Simulation summary

At the GGA-PBEsol level, perovskite SrTiO3 with 6 Pb for Sr in 8 formula units (one quasi-random cell, stress-free, space group P4mm, pseudocubic axes a ≤ b ≤ c) (remark: not checked against measurements) shows a lattice constant a of 3.884 Å, a lattice constant b of 3.884 Å, a lattice constant c of 4.091 Å, a volume per formula unit of 61.71 Å³ and a mean bond angle at the anions that join octahedra of 168.1 degrees. At the r2SCAN+rVV10 level, the rutile phase of TiO2 ((101) film coherently strained to SnO2, space group P1, axes of the ideal rutile cell) (remark: not checked against measurements) shows a lattice constant a of 4.749 Å, a lattice constant b of 4.747 Å, a lattice constant c of 2.930 Å, a volume per formula unit of 32.97 Å³ and a largest deviation of a cell angle from 90° of 3.4 degrees. At the GGA-PBEsol level, GaN in the flat-layer P6_3/mmc-type hexagonal structure (planarity imposed), 25% of cation sites occupied by Nd (relaxed lattice parameters and positions (zero stress), one Ga36Nd12N48 SQS, no configurational averaging) (remark: not checked against measurements) shows a lattice constant a of 3.506 Å and a lattice constant c of 4.954 Å. At the DFT-LDA level, rock-salt ZnO with 2.08% Ge substitution and 2.08% compensating cation vacancies (both per cation site) (relaxed lattice parameters and positions (zero stress), one Zn46GeO48 SQS, no configurational averaging) (remark: not checked against measurements) shows a lattice constant a of 4.210 Å. According to r2SCAN+rVV10, wurtzite Zn0.67Mg0.33O:Sc with 8.33% cation-site substitution and 4.17% of cation sites vacant for charge compensation (relaxed lattice parameters and positions (zero stress), one Zn26Mg16Sc4O48 SQS, no configurational averaging) (remark: not checked against measurements) has a lattice constant a of 3.301 Å and a lattice constant c of 4.965 Å. According to GGA-PBEsol, zinc blende Al0.75Sc0.25N with Ca on 8.33% of the cation sites and Zr on 8.33% of the cation sites (stress-free, one quasi-random Al28Sc12Zr4Ca4N48 cell) (remark: not checked against measurements) has a lattice constant a of 4.610 Å. At the HSE06 hybrid DFT level, Hf0.5Zr0.5O2 (polar orthorhombic, No. 29) doped with Sc on 3.12% of cation sites and F on 1.56% of anion sites (relaxed lattice parameters and positions (zero stress), one Zr16Hf15ScO63F SQS, no configurational averaging) (remark: not checked against measurements) shows a lattice constant a of 5.255 Å, a lattice constant b of 5.045 Å and a lattice constant c of 5.075 Å. According to RPBE, ScAl3 (Pm-3m) (L12 phase, P = 8 GPa) has a lattice constant a of 4.025 Å. Measurements on ScAl3 (L12 ordered cubic, Pm-3m) at ambient pressure find a = 4.103 Å (300 K). At the DFT-LDA level, sphalerite-structure GaN:(Li,Hf) with 2.08 at.% Li and 4.17 at.% Hf relative to all cations (relaxed lattice parameters and positions (zero stress), one Ga45Hf2LiN48 SQS, no configurational averaging) (remark: not checked against measurements) shows a lattice constant a of 4.476 Å. According to GGA-PBEsol, sphalerite-type BeO with Mg occupying 8.33% of the cation sublattice (relaxed lattice parameters and positions (zero stress), one Be44Mg4O48 SQS, no configurational averaging) (remark: not checked against measurements) has a lattice constant a of 3.864 Å. According to DFT-LDA, layered hexagonal (held flat) AlN with Mg on 12.5% of the cation sites and Zr on 12.5% of the cation sites, with the dopants filling whole columns along c (fully relaxed Al36Mg6Zr6N48 supercell) (remark: not checked against measurements) has a lattice constant a of 3.353 Å and a lattice constant c of 4.266 Å. At the DFT-LDA level, NaCl-type Al0.75Sc0.25N with 8.33% Zn and 8.33% Zr substitution on the cation sublattice (relaxed lattice parameters and positions (zero stress), one Al28Sc12Zr4Zn4N48 SQS, no configurational averaging) (remark: not checked against measurements) shows a lattice constant a of 4.213 Å.